First-principles data

L12 PdCu3 by PET-OMat (a learned potential that was trained on PBE), at its own relaxed structure and not DFT's → E_form -0.11 eV/atom
cubic calcium boride (No. 221) by optB88-vdW → B_0 152 GPa; vs measured: bulk modulus 170 GPa (powder, synchrotron XRD in a diamond anvil cell at room temperature)